With r2SCAN+U+rVV10, we obtain for the (01-12) surface of MnAlI3 [R-3] a surface energy of 0.2 J/m².

Calculations on a Bi$_{3}$Ni$_{2}$CoO$_{8}$(011) slab [Pmc2$_{1}$, No. 26] with r²SCAN (remark: may be polar) yield a surface energy of 0.6 J/m².

With r²SCAN, we obtain for Nd$_{3}$Er$_{4}$Pt$_{3}$ [P6$_{3}$mc, No. 186] a bulk modulus of 60 GPa.

With PBEsol, we obtain for a Ca$_{3}$Ga$_{3}$Ge$_{2}$SbO$_{14}$(21$\bar{3}$1) slab [P321, No. 150] a surface energy of 1.1 J/m².

With r2SCAN+rVV10, we obtain for GeTeO5 [P21/c] a bulk modulus of 158 GPa.

With r2SCAN+rVV10, we obtain for Sn$_{9}$O$_{14}$ [P2/c, No. 13] a magnetic moment of 0.0 μB per atom.

With r²SCAN, we obtain for Pb$_{2}$YSbO$_{6}$ [P2$_{1}$/c, No. 14] a volume of 14 Å³ per atom. As measured, Pb2YSbO6 (C2/c) has a volume of 14.33 Å³/atom (300 K, diffraction).

Calculations on Bi2Nb3S6 [P63/mcm] with r²SCAN yield a magnetic moment of 0.0 μB per atom.

With r²SCAN, we obtain for ZrAl [P4/mmm, No. 123] a mean energy of a set of vacancies of 1.82 eV.

With r²SCAN, we obtain for Ni5ZnGe3 [P63/mcm] a volume of 12 Å³ per atom.

With r²SCAN, we obtain for a ZrTaN$_{3}$(100) slab [Pnma, No. 62] an ionization energy of 5.7 eV.

With HSEsol, we obtain for In$_{15}$BSbAs$_{15}$ [R3m, No. 160] a density of 5.76 g/cm³ and an energy above competing phases of 51 meV/atom.

Calculations on HfAsS [P4/nmm] with r²SCAN yield a formation energy of -1.1 eV per atom.

Calculations on Sc$_{2}$Zr$_{5}$N$_{8}$ [R$\bar{3}$m, No. 166] with r²SCAN yield a magnetic moment of 0.0 μB per atom.

Calculations on BaPd3O7 [R-3] with r2SCAN+rVV10 yield a magnetic moment of 0.0 μB per atom.

Calculations on a Ba$_{4}$Ag$_{3}$Si$_{20}$(10$\bar{1}$4) slab [R3c, No. 161] with r²SCAN yield a surface energy of 0.9 J/m².